First-principles data

rock-salt LaS (Fm-3m) by DFT-LDA => density of states within about 0.2 eV of the Fermi energy 0.545 states/eV per atom, G_VRH 44.62 GPa, Hill Young's modulus E_H 115.9 GPa, elastic constant C11 236.3 GPa, elastic constant C12 25.71 GPa, elastic constant C44 22.92 GPa
ScPO4 (Cmcm) by SCAN (remark: doubtful) => harmonic average of the effective mass of holes over crystal directions 1.865 m₀
monoclinic La4FeCuCo2Ge8 (Cm) by HSE => density of states within about 0.4 eV of the Fermi energy 0.304 states/eV per atom
Cu2CdIn2Se5 (Cm), -1.6% biaxial strain in the (001) plane by r²SCAN => a 21.30 angstrom, lattice parameter b 4.095 angstrom, lattice constant c 5.974 angstrom, mass density 5.719 g/cc, mean distance to the closest neighbouring atom 2.466 angstrom, smallest first-neighbour distance of indium 2.578 angstrom
orthorhombic Zr2PdAuGa4 (Amm2) by r²SCAN => cell volume per atom 17.2 Å3/atom
tetragonal CrRh4 (I4/m), -3% biaxial strain in the (001) plane by MS-B86bl => magnetization M 0.37 μB per atom
orthorhombic InSbSe3 (Cmc2_1) by PBEsol0 => theoretical VBM–CBM gap 1.28 eV; vs lab value: InSbSe3 (α, orthorhombic): band gap = 1.1 eV
monoclinic P (P2/m) by BEEF-vdW => cell volume per atom 21.5 Å3/atom; vs lab value: P (Cmce): volume = 19.03 Å³/atom (293 K, diffraction)
rhombohedral Y6WS12 (R-3), -2.4% biaxial strain in the (0001) plane by GGA-PBEsol => harmonic average of the effective mass of holes over crystal directions 0.587 m₀, E_strained − E_unstrained 11.71 meV atom⁻¹, average in-plane stress (σ_xx + σ_yy)/2 (tensile > 0) -3.433 GPa
orthorhombic CaLaPt2Si4 (Amm2) by PET-OMat-S (machine-learned potential) => cell volume per atom 19.4 Å3/atom
trigonal Al4NP2Sb (P3m1), on the lattice of Ga4NP2Sb by HSE => theoretical VBM–CBM gap 0.00 eV
tetragonal LaCuZnGe2 (I-4m2) by PET-OMat-S (machine-learned potential) => cell volume per atom 19.1 Å3/atom